{"formula": "U4SbPN4", "sg": "Cmmm", "xc": "PBEsol", "average nearest-neighbor distance around P (CN = 22) [Å]": 3.492}
{"formula": "TaRh2Ni", "sg": "P4/mmm, #123", "case": "neutral rhodium vacancy, 32-atom cell, from the pure elements", "xc": "SevenNet-0 (machine-learned potential)", "energy of formation [eV]": 2.08}
{"formula": "AlSb", "case": "substitutional chlorine impurity at the antimony site, 1 in 16", "xc": "PET-OMat-S (machine-learned potential)", "substitution energy E_sub [eV]": 0.55}
{"formula": "Ta3GaC2", "sg": "P6_3/mmc, #194", "case": "neutral tantalum vacancy (3-fold site), 48-atom cell", "xc": "PBEsol", "DOS within ~0.4 eV of E_F [states/eV per atom]": 0.276}
{"formula": "KMgAgSe2", "sg": "Cmme, #67", "case": "neutral silver antisite on the magnesium site, 30-atom cell, from the pure elements", "xc": "N12", "energy of formation [eV]": 2.52}
{"formula": "ScSeS", "sg": "P-1, #2", "xc": "HSE06", "calculated band-gap energy [eV]": 2.04}
{"formula": "Mg3Y2Au2", "sg": "Cmmm, #65", "xc": "r2SCAN+rVV10", "formation enthalpy [eV per atom]": -0.51}
{"formula": "(110) Ir2Ni surface", "sg": "Immm, #71", "case": "13.0 Å film", "xc": "HSE06", "remark": "doubtful: it includes the strain energy of another functional's geometry", "surface energy γ [J/m²]": 2.39}
{"formula": "MgCd3S2Se2", "sg": "Amm2, #38", "case": "neutral sulfur vacancy (next to 2 Cd and 2 Mg), 32-atom cell, from the pure elements", "xc": "r2SCAN+rVV10", "energy of formation [eV]": 3.74}
{"formula": "Li2CuSn2", "sg": "I41/amd", "case": "(101) surface, 8.6 Å film", "xc": "HSE06", "DOS within ~0.2 eV of E_F [states/eV per atom]": 0.267}
{"formula": "CrB-type NiB", "case": "substitutional bromine impurity at the boron site, 1 in 12", "xc": "r2SCAN-L", "remark": "doubtful: it includes the strain energy of another functional's geometry", "substitution energy E_sub [eV]": 6.39}
{"formula": "HfGaS", "sg": "P4/nmm, #129", "case": "neutral gallium antisite on the sulfur site, 24-atom cell", "xc": "HSE06", "DOS within ~0.4 eV of E_F [states/eV per atom]": 0.234}
{"formula": "(100) Sr5Se4Te surface", "sg": "I4/m, #87", "case": "14.9 Å film", "xc": "HSE06", "average nearest-neighbour interatomic distance [Å]": 3.069, "film thickness t from the outermost nuclear positions [Å]": 13.99, "shortest nearest-neighbor distance [Å]": 2.963}
{"formula": "(100) GaAl2PSb2 surface", "sg": "Imm2, #44", "case": "10.5 Å film", "xc": "MS1", "E_vac − E_CBM [eV]": 4.21}
{"formula": "RhPt", "case": "thin film exposing the (10-11) face, about 9 Å thick ({533} on the underlying cubic axes), with Co for the outermost Pt", "xc": "r2SCAN", "remark": "doubtful", "vacuum work function [eV]": 4.82}
{"formula": "Rh3Te8", "sg": "R-3, #148", "case": "substitutional iodine impurity at the tellurium site (4-fold site), 1 in 24", "xc": "vdW-DF-cx", "DOS within ~0.4 eV of E_F [states/eV per atom]": 0.355}
{"formula": "Mg6SSe5", "sg": "C2/m, #12", "case": "substitutional phosphorus impurity at the sulfur site, 1 in 4", "xc": "LDA", "calculated widest DOS gap near the Fermi level E_F [eV]": 1.498, "calculated gap between the highest occupied and lowest unoccupied levels [eV]": 0.000}
{"formula": "In3Ga2P4As", "sg": "I-4m2, #119", "case": "substitutional zinc impurity at the indium site (next to 2 As and 2 P), 1 in 9", "xc": "r2SCAN", "substitution energy E_sub [eV]": 0.61}
{"formula": "Au5Zn4Al", "sg": "P4/mmm, #123", "xc": "PET-MAD-S 1.6 (machine-learned potential)", "remark": "doubtful: it relaxed to a cell whose proportions differ from the given one's by over 8%", "volume per atom [Å³/atom]": 15.7}
{"formula": "Mg3Y3AgZn2", "sg": "P31m, #157", "case": "neutral zinc antisite on the yttrium site, 27-atom cell", "xc": "BEEF-vdW", "DOS within ~0.4 eV of E_F [states/eV per atom]": 0.797}
{"formula": "CdHg4Te5", "sg": "I-4", "case": "As substituting for Te (next to 4 Hg), 1 in 15", "xc": "r2SCAN", "calculated gap between the highest occupied and lowest unoccupied levels [eV]": 0.000}
{"formula": "Li4NpO5", "sg": "I4/m, #87", "case": "neutral oxygen vacancy (next to 4 Li and 2 Np), 30-atom cell, from the pure elements", "xc": "MACE-MPA-0 (machine-learned potential)", "energy of formation [eV]": 5.29}
{"formula": "SrI2", "sg": "R-3m", "xc": "mBEEF", "direction-averaged hole mass m_h (harmonic mean) [mₑ]": 1.030}
{"formula": "Ga5AlP2As4", "sg": "Pmm2, #25", "case": "neutral phosphorus vacancy (site 1 of 2), 24-atom cell, from the pure elements", "xc": "r2SCAN+D3(BJ)-ATM", "energy of formation [eV]": 3.39}
{"formula": "La4RhO7", "sg": "C2/m", "case": "neutral La interstitial, 36-atom cell", "xc": "PBEsol", "DOS within ~0.4 eV of E_F [states/eV per atom]": 0.005}
{"formula": "(101) Nb5Se4 surface", "sg": "I4/m, #87", "case": "9.7 Å film", "xc": "HSE06", "calculated band-gap energy [eV]": 0.00, "experiment": "bulk Nb5Se4 (I4/m): band gap = 0 eV (a metal, no gap)"}
{"formula": "(001) CoAsTe surface", "sg": "P2_13, #198", "case": "8.9 Å film", "xc": "r2SCAN", "E_vac − E_CBM [eV]": 4.66}
{"formula": "Ca2Mg3La", "sg": "P4/mmm", "xc": "r2SCAN+SOC", "DOS within ~0.4 eV of E_F [states/eV per atom]": 0.917}
{"formula": "V4PS8", "sg": "F-43m, #216", "case": "substitutional indium impurity at the vanadium site, 1 in 8", "xc": "PBEsol", "DOS within ~0.4 eV of E_F [states/eV per atom]": 0.549, "spin polarisation near the Fermi level [%]": -0.30, "largest atomic spin magnetic moment [μ_B]": 0.338}
{"formula": "Ca2AuAg", "sg": "Fm-3m, #225", "case": "neutral gold vacancy, 32-atom cell, from the pure elements", "xc": "PBEsol", "energy of formation [eV]": 1.71}
{"formula": "rhombohedral CrCl3", "case": "ultrathin sheet, 2 layers", "xc": "r2SCAN+rVV10", "calculated band-gap energy [eV]": 2.44, "experiment": "CrCl3 (2D monolayer of edge-sharing CrCl6 octahedra, R-3): band gap = 2.68 eV (monolayer, film, 4.3 K, scanning tunnelling spectroscopy)"}
{"formula": "InAl4As4Sb", "sg": "Cm", "xc": "LAK", "electron effective mass [mₑ]": 0.12}